First-principles data

## Ag5Ni4Sn3 (P3m1), at p = 6 GPa
PET-OMat-S (machine-learned potential) results
volume: 15.6 Å³/atom

## Cu2O24P6TeTi3 (R3), (0001) biaxial strain, ε = +3%
PET-MAD-S 1.6+D3(BJ) (machine-learned potential) results
volume: 13.0 Å³/atom

## hcp Ag (P63/mmc)
rVV10 results
volume: 18.2 Å³/atom
measured: volume 17.81 Å³/atom (diffraction)

## Al2SeS (P-6m2), -0.8% biaxial strain in the (0001) plane
r2SCAN+D4 results
volume: 23.1 Å³/atom

## BaCF2O3Zn (P6_3/m)
PET-OMat-S (machine-learned potential) results
volume: 13.3 Å³/atom
measured: volume 12.56 Å³/atom (diffraction)

## wurtzite aluminium arsenide (P6_3mc), (0001) biaxial strain, ε = +1%
revPBE+D3(BJ) results
volume: 22.5 Å³/atom
measured: unstrained AlAs (F-43m): volume 22.67 Å³/atom (diffraction)

## Ge2SSe (R-3m)
DFT-PBEsol results
volume: 20.2 Å³/atom

## M'-YTaO4 (P2/c), -1% uniaxial strain along [001]
DFT-PBEsol results
volume: 12.1 Å³/atom
measured: unstrained YTaO4 (P2/c): volume 12.21 Å³/atom (diffraction)

## O10Ta3V (Cm)
PET-MAD-S 1.6 (machine-learned potential) results
volume: 16.9 Å³/atom

## Bi2GaO6Sc (R3), under uniaxial strain of -1% in the [0001] direction
DFT-PBE results
volume: 13.3 Å³/atom

## CuGaSi (P4_2/mmc)
DFT-PBE results
volume: 16.4 Å³/atom

## ReS4Ti (P-6m2)
rev-vdW-DF2 results
volume: 18.3 Å³/atom

## Fe4Ni3Pt (C2/m), (001) biaxial strain, ε = +1%
DFT-PBEsol results
volume: 11.7 Å³/atom

## SSe2Sn3 (Immm)
DFT-PBEsol results
volume: 25.3 Å³/atom

## antifluorite dimagnesium stannide, at p = 3 GPa
CHGNet 0.3.0 (machine-learned potential) results
volume: 24.9 Å³/atom
measured: Mg2Sn (Fm-3m) at ambient pressure: volume 25.73 Å³/atom (diffraction)

## ordered Sn0.5Si0.5O2 (Cmmm), (001) biaxial strain, ε = +0.75%
PET-OMat-S (machine-learned potential) results
volume: 10.3 Å³/atom